## AlGaN₂ in R3m, -0.8% biaxial strain parallel to (0001)
PET-OMAD-S+D3(BJ) (machine-learned potential) results
volume: 10.6 Å³/atom

## GeSi3C3Sn in Cm, -0.5% biaxial strain in the (010) plane
PBEsol on HSE06 bands + spin-orbit coupling results
remark: doubtful
hole mobility at 300 K (normal to the strained plane): 55.34 cm²/(V s)

## Co₂FePt in P4/mmm
PBEsol results
computed band gap: 0.00 eV

## tetragonal Ge₂Mo
PBEsol results
volume: 14.8 Å³/atom
experiment: Ge2Mo (Pnma): volume = 15.65 Å³/atom (diffraction)

## AlCo₂Ge₂ in P-3m1, +2% biaxial strain parallel to (0001)
r²SCAN results
density of states within about 0.2 eV of the Fermi level: 0.369 states/eV per atom
energy relative to the unstrained cell: 8.075 meV/atom
mean in-plane stress, positive in tension: 4.846 GPa

## CTa in Cmcm, with the lattice vectors of TaB
HSE06 results
remark: without LO-TO splitting
highest zone-center phonon frequency: 613 cm-1

## NbMoW10 in P-1
PBEsol results
lowest optical phonon at the zone centre (negative if imaginary): 135.1 cm⁻¹

## B₂GaInN₄ in I-42m, +1.6% biaxial strain parallel to (110)
PBEsol results
lowest optical phonon at the zone centre (negative if imaginary): 198.2 cm⁻¹
mean lattice thermal conductivity at 300 K: 26.74 W/(m K)
mean lattice thermal conductivity at 300 K with a single isotope of each element: 27.10 W/(m K)

## K2BaO2 in P-3m1
BEEF-vdW results
remark: without LO-TO splitting
highest zone-center phonon frequency: 331 cm-1

## PtNiGe2Si2 in R-3m, +2.4% uniaxial strain along [0001]
HSE06 results
computed band gap: 0.00 eV

## AuLaPb in P6₃mc
HSE06 results
computed band gap: 0.00 eV

## CdHg₂S₂Se in R3m
PET-OMAD-S (machine-learned potential) results
bulk modulus: 55 GPa

## Br₂ClRb₃ in P-3m1, with the lattice vectors of Cs₃ClBr₂
LDA results
remark: without LO-TO splitting
highest zone-center phonon frequency: 122 cm-1

## TeTi₃ in Pm-3n
SCAN results
computed band gap: 0.00 eV

## F₆SrV in R-3m
PBEsol results
remark: without LO-TO splitting
highest zone-center phonon frequency: 621 cm-1

## HfSnTi₂ in Pmmm
HSE06 results
transverse speed of sound in a polycrystal: 2.738 km/s
elastic Debye temperature: 338.6 K

## IrRu in Pmma
OFR2 results
volume: 13.8 Å³/atom

## ScIn2Al in P4/mmm
PET-OMAD-S (machine-learned potential) results
bulk modulus: 69 GPa

## Cd₅LiPd₂ in Cmmm
PBEsol results
formation energy: -0.31 eV/atom

## GaHf₄Rh in P4/mmm
PBEsol results
phonon-limited resistivity at 300 K: 26.4 μΩ cm

## stannite-type CdCu₂GeTe₄, at p = 1 GPa
MACE-MPA-0+D3(BJ) (machine-learned potential) results
remark: without LO-TO splitting
highest zone-center phonon frequency: 221 cm-1

## GeMo₂Si₇W₂ in I4mm
r2SCAN+SOC results
volume: 13.6 Å³/atom

## Ag₄Br₂ClH in P2/m
HSE06 results
density: 6.464 g/cm³
mean distance to the nearest neighbour: 2.368 Å
lattice constant a: 6.873 Å
lattice constant b: 3.785 Å
lattice constant c: 6.918 Å
β of the conventional cell: 116.4 °

## Sc2Zr2CoNiZn2 in I4mm
HISS results
computed band gap: 0.00 eV

## Co₃Si in Fm-3m
HSE06 results
net magnetic moment: 1.14 μB/atom

## HfNi₂Pt in P4/mmm, with the lattice vectors of HfPtPd₂
BEEF-vdW results
net magnetic moment: 0.00 μB/atom

## Ag₂SeTeTl₂ in P-6m2
HSE06 results
volume: 29.0 Å³/atom

## Li₂NaSe₉ in Imm2
PBEsol results
density of states within about 0.4 eV of the Fermi level: 0.263 states/eV per atom
shear modulus (Hill average): 13.15 GPa
Young's modulus (Hill average): 34.14 GPa
Poisson's ratio (Hill average): 0.298
longitudinal speed of sound in a polycrystal: 3.149 km/s
transverse speed of sound in a polycrystal: 1.690 km/s

## NOP in P3₂
r2SCAN+D4 results
remark: without LO-TO splitting
highest zone-center phonon frequency: 1343 cm-1

## Hf₂O₅Sc₂Se₂ in I4/mmm
r²SCAN results
computed smallest direct gap: 1.718 eV

## PdPt₈ in I4/mmm
PBEsol results
density of states within about 0.2 eV of the Fermi level: 1.812 states/eV per atom
shear modulus (Hill average): 66.07 GPa
Young's modulus (Hill average): 183.8 GPa
elastic constant C11: 378.9 GPa
elastic constant C12: 217.1 GPa
elastic constant C13: 246.0 GPa

## AlHf₄N₂Zn in P-6m2
HSE06 results
remark: doubtful: it includes the strain energy of another functional's geometry
formation energy: -1.06 eV/atom